Simulation summary

## BaSb2O6 in P-31m, No. 162, in the PbSb2O6 lattice
DFT-PBEsol results
remark: without LO-TO splitting
maximum zone-center phonon frequency (no LO-TO splitting): 675 cm^-1

## Ag5Cr in C2/m, No. 12
PBEsol+SOC results
calculated electronic band gap: 0.00 eV

## CrTa4NbB6 in P2/m
hybrid DFT (HSE06) results
atomic volume: 11.5 Å3/atom

## C6H10N2O4 in Ibam, No. 72
HSE06+D3 results
calculated electronic band gap: 2.41 eV

## ZnAgCaSi2 in I-4m2, No. 119
HISS results
calculated electronic band gap: 0.00 eV

## Sn4H8N2S2 in C2/c, No. 15
r2SCAN+rVV10 results
atomic volume: 16.3 Å3/atom

## YbLaSe2S in Cmc21, No. 36, ε_[010] = +0.75%, uniaxial
DFT (r2SCAN) results
atomic volume: 25.9 Å3/atom

## P3Cl14Br in I4/m, No. 87, ε_[110] = -1%, uniaxial
hybrid DFT (HSE06) results
calculated electronic band gap: 2.82 eV

## Pb2Al4PtSc2 in I4/mmm, No. 139
DFT (r2SCAN) results
crystal density: 7.311 g cm⁻³
⟨d_NN⟩: 2.723 Å
lattice parameter a: 4.327 Å
c: 19.59 Å
average nearest-neighbor distance at the 9-coordinate Pb site: 3.031 Å

## Cu2AgSbS4 in I-42m, No. 121
N12 results
ΔH_f: -0.15 eV atom⁻¹

## Sn3Ge12Pb in P3m1, No. 156
PBEsol+D3(BJ) results
remark: doubtful: it includes the strain energy of another functional's geometry
ΔH_f: 0.11 eV atom⁻¹

## Ru2P2SeS in P-1, No. 2, ordered P-1 structure with 57% unlike-atom pairs
PET-OMAD-S (machine-learned potential) results
total energy with respect to the P-1 configuration with 36% unlike-atom pairs: 3.997 meV per atom

## AgCo in P21/m, No. 11
optB88-vdW results
electronic DOS in a window of about ±0.2 eV centered on the Fermi energy: 0.939 states/eV per atom
average v_F: 2.811 10⁵ m/s
spin polarisation near the Fermi level: -66.49 %
highest spin magnetic moment among all atomic sites: 1.669 μB

## CdZnNaKSbAs in P3m1, No. 156
r2SCAN+D3(BJ) results
remark: doubtful: it includes the strain energy of another functional's geometry
ΔH_f: -0.47 eV atom⁻¹

## GaCo6Cu5 in Cmmm, No. 65
vdW-DF-cx results
electronic DOS in a window of about ±0.4 eV centered on the Fermi energy: 1.143 states/eV per atom
spin polarisation near the Fermi level: -70.78 %
highest spin magnetic moment among all atomic sites: 1.514 μB

## stannite-type ZnAg2GeSe4
PET-OMAD-S (machine-learned potential) results
ΔH_f: -0.26 eV atom⁻¹

## In4N2AsSb in P-4m2, No. 115, ε_[100] = +1.5%, uniaxial
DFT-PBEsol results
electronic DOS in a window of about ±0.2 eV centered on the Fermi energy: 0.259 states/eV per atom
strain energy E_s: 1.123 meV per atom
axial stress under uniaxial loading (tensile positive): 1.083 GPa

## PbNiBr6 in R-3, No. 148
optB88-vdW results
atomic volume: 28.8 Å3/atom

## CrLaB4 in Cmmm, No. 65
PET-OMat-S (machine-learned potential) results
K_0: 176 GPa

## AlB3As4 in R3m, No. 160, ε_[1-100] = +1%, uniaxial
DFT-PBEsol results
electronic DOS in a window of about ±0.2 eV centered on the Fermi energy: 0.074 states/eV per atom
strain energy E_s: 0.829 meV per atom
axial stress under uniaxial loading (tensile positive): 1.819 GPa

## AlCuTe2 in Pmn21, No. 31
DFT (r2SCAN) results
energy relative to the ordered I-42d structure: 67.06 meV per atom

## PbCa2O3 in P-3m1, No. 164
DFT (r2SCAN) results
remark: doubtful
CBM effective mass: 1.02 m₀

## wurtzite CdO, +2% [11-20] uniaxial strain, lateral dimensions fixed
AM05 results
remark: without LO-TO splitting
maximum zone-center phonon frequency (no LO-TO splitting): 420 cm^-1
experimental value: unstrained CdO (rocksalt, Fm-3m): highest zone-centre phonon = 262 cm⁻¹ (infrared measurements)

## TcMgF6 in R-3, No. 148
DFT (r2SCAN) results
remark: doubtful: two programs disagree under PBEsol
lattice parameter a: 5.093 Å